Crystal	Space group	Case	Method	Remark	Result	lab value
tetragonal FeTe	P4/nmm	-	revPBE	-	calculated E$_{gap}$ 0.00 eV	-
ErBiW$_2$O$_9$	Pnma	-	revTPSS	4f levels left out	calculated E$_{gap}$ 2.86 eV	-
La$_4$Cu$_6$MnS$_{10}$	P$\bar{1}$	-	LAK	-	magnetic moment per atom 0.24 μB/atom	-
NaSmP2S6	P21/c	-	r2SCAN-L	-	formation energy -1.04 eV per atom	-
Ba2YbTaO6	Fm-3m	-	HSEsol	-	calculated E$_{gap}$ 4.96 eV	-
LiGaO$_2$	Pna2$_1$	-	B3LYP	-	calculated E$_{gap}$ 5.32 eV	band gap = 5.6 eV (powder, optical band gap)
euclase (BeAlSiO$_4$(OH))	-	-	PET-MAD, Reuss's bound at 300 K, on a structure that the potential relaxed and DFT didn't	-	compression modulus 143 GPa	bulk modulus = 159 GPa (euclase, single crystal, isothermal, pressure derivative assumed 4, static compression)
D03 Fe$_3$Si	-	-	B3LYP	-	magnetic moment per atom 0.05 μB/atom	saturation moment per atom = 1.2 μB (saturation magnetization)
diamond cubic Si	Fd-3m	-	vdW-DF2	-	calculated E$_{gap}$ 0.97 eV	band gap = 1.11 eV (300 K)
rhombohedral BiI$_3$	-	-	revTPSS	it relaxed far from the starting structure	a 7.751 Å; c 26.176 Å	a = 7.512, c = 20.7 Å (polycrystal)
orthorhombic FeSe$_2$	-	-	PET-OMat, Reuss's bound at 300 K, on a structure that the potential relaxed and DFT didn't	-	compression modulus 115 GPa	bulk modulus = 114.1 GPa (marcasite, single crystal, 298 K, third-order Birch-Murnaghan fit, K0' fixed at 4.6, single-crystal X-ray diffraction)
rhombohedral InSe	-	-	revPBE+D3	-	formation energy -0.46 eV per atom	formation enthalpy = -118 kJ/mol, or -0.611 eV per atom (at 298 K)
RbFeMo$_2$O$_8$	P$\bar{3}$m1	-	r2SCAN+D3	D3 may have made this false	calculated minimum vertical gap between the valence and conduction bands 2.16 eV	-
NaI	Fm$\bar{3}$m	-	HSEsol	-	calculated E$_{gap}$ 4.64 eV	band gap = 5.9 eV (at an uncertain temperature)
chalcopyrite CdSnP2	I-42d	-	DFT (LDA)	-	static ε$_r$ 15.9	static permittivity = 11.8 (chalcopyrite, 300 K, unpolarized, infrared)
aluminate sodalite Ca$_4$Al$_6$WO$_{16}$	I$\bar{4}$3m	-	LAK	-	compression modulus 91 GPa	Ca4Al6WO16 (sodalite type): bulk modulus = 59 GPa
beta-CdP2	P43212	on the r2SCAN structure	r2SCAN with independent particles and HSE06's gap, at 589 nm	-	optical index n 3.29; linear birefringence 0.0977	refractive index = 3.281 (single crystal, at 632.8 nm, along c, 293 K)
TiCoSn	F$\bar{4}$3m	-	rev-vdW-DF2	-	magnetic moment per atom 0.00 μB/atom	saturation moment per atom = 0.119 μB (C1_b half-Heusler)
tetragonal YPO$_4$	-	-	DFT-PBE	-	ω$_{max}$(Γ) with LO-TO splitting 1135 1/cm	-
La2Ti2O7	P21	-	vdW-DF-cx	-	volume 12.5 Å^3/atom	volume = 12.65 Å³/atom (diffraction)
FeSb$_2$O$_4$	P4$_2$/mbc	-	revTPSS	-	local spin moment on Fe 3.50 μB	ordered moment = 3.8 μB (for Fe, 4.2 K, neutron powder diffraction)
Bi$_2$I$_4$O$_{13}$	P2$_1$2$_1$2$_1$	-	DFT (LDA)	-	a 5.515 Å; cell length b 12.139 Å; c 16.511 Å	a = 5.683, b = 12.394, c = 16.849 Å (163 K, diffraction, on the paper's own axes)
spinel MgCr$_2$O$_4$	-	-	r2SCAN0	-	volume 10.2 Å^3/atom	volume = 10.33 Å³/atom (diffraction)
EuSe2	I4/mcm	-	r2SCAN+D3	-	local spin moment on Eu 6.79 μB	-